Simulation summary

dimanganese phosphide (Mn$_2$P) in P4/nmm | r²SCAN+rVV10 | site magnetic moment (max.): 3.40 μ_B | volume magnetization μ$_{0M}$: 0.00 T | magnitude of the spin polarisation of the Fermi-level density of states: 0.0 % | energy of the lowest non-ferromagnetic order relative to the ferromagnetic state: -85 meV per magnetic atom [lab value: Mn2P (P-62m): ordered moment 0.84 μB (for Mn, the largest, on two thirds of the pyramidal Mn, by neutron diffraction, on a polycrystal)]
LuSiO$_2$N in P2$_1$ | r2SCAN | mass per unit volume: 6.94 g/cm^3 | formation energy ΔE$_{cp}$ relative to the most competing phases: 149 meV atom⁻¹ | cohesive energy per atom: 6.61 eV/atom
CsAuSe$_3$ in C2/c | HSE06 | theoretical E$_g$ (direct): 2.03 eV
SrMgTiO$_4$ in P4mm | r2SCAN | net magnetization: 0.0 Bohr magnetons per atom
RbKO in F-43m | AFQMC on cohesion (with the RPA's size correction) | AFQMC cohesive energy: 2.59 eV/atom | correlation fraction of the cohesive energy (E$_{coh}$^corr/E$_{coh}$): 61 %
Cs$_3$Cr$_2$Br$_2$Cl$_7$ in Cm | r²SCAN+U | volume: 30 Å³ per atom
CsInGa2 in Imm2 | HSE06 | theoretical E$_g$ (direct): 0.67 eV
BaSbO$_2$Cl in Cmcm | r2SCAN | formation enthalpy: -2.3 eV/atom
Cu$_3$(TeO$_3$)$_2$F$_2$ in C2/m | r²SCAN+D4 | formation enthalpy: -1.1 eV/atom
rubidium lithium yttrium fluoride (RbLi2YF6) in P4/mmm, no. 123 | r2SCAN | volume: 11 Å³ per atom
Ca$_5$Mn$_2$O$_8$ in Immm | r²SCAN+U | mass per unit volume: 3.64 g/cm^3 | formation energy ΔE$_{cp}$ relative to the most competing phases: 52 meV atom⁻¹
Li$_2$HgO$_2$ in Pmm2 | r2SCAN | mass per unit volume: 6.15 g/cm^3 | cohesive energy per atom: 3.28 eV/atom
Pa$_2$Ru$_2$Sn in P4/mbm | r2SCAN | volume: 21 Å³ per atom
MgZn$_2$BeTe$_4$ in P-42m | HSEsol | volume: 28 Å³ per atom
ScRhPt2 intermetallic in P4/mmm, no. 123 | r2SCAN | compression modulus: 216 GPa
ScW$_4$B$_5$ in Cmcm | r2SCAN | formation enthalpy: -0.5 eV/atom
FeVN$_2$ in P6$_3$/mmc | r2SCAN | net magnetization: 0.7 Bohr magnetons per atom
Rb5(AsO4)(ClO4)2 in R3m | r2SCAN | ε$_{elec}$ from r2SCAN: 2.32
Na$_4$FeO$_3$ in Cc | r2SCAN | site magnetic moment (max.): 3.16 μ_B | volume magnetization μ$_{0M}$: 0.00 T | energy of the lowest non-ferromagnetic order relative to the ferromagnetic state: -19 meV per magnetic atom
CsPdBr$_3$ in Ibam | r²SCAN+rVV10 | formation enthalpy: -1.1 eV/atom
SrLa$_6$Zr$_6$F$_{44}$ in R3 | PBE0 | volume: 20 Å³ per atom
C15 EuPd$_2$ | r2SCAN | net magnetization: 2.4 Bohr magnetons per atom [lab value: net moment 2.33 μB/atom (by magnetisation measurements, on a single crystal)]
MnIrGe in P6$_3$/mmc | r2SCAN | mass per unit volume: 12.07 g/cm^3 | cohesive energy per atom: 5.10 eV/atom | Fermi-level density of states: 0.421 per eV per atom
dilithium chromate (Li$_2$CrO$_4$) in I-42d | r2SCAN | net magnetization: 0.0 Bohr magnetons per atom